{"formula": "SrTiO3", "sg": "P63/mmc", "case": "+3.6% biaxial strain in the (0001) plane", "xc": "r2SCAN+D3(BJ)", "atomic volume [Å^3/atom]": 12.9, "measured": "unstrained SrTiO3 (Pm-3m): volume 11.91 Å³/atom (diffraction)"}
{"formula": "lead(II) metasilicate", "sg": "Pm3̄m, No. 221", "xc": "PBEsol", "atomic volume [Å^3/atom]": 10.2, "measured": "PbSiO3 (P2/c): volume 14.93 Å³/atom (diffraction)"}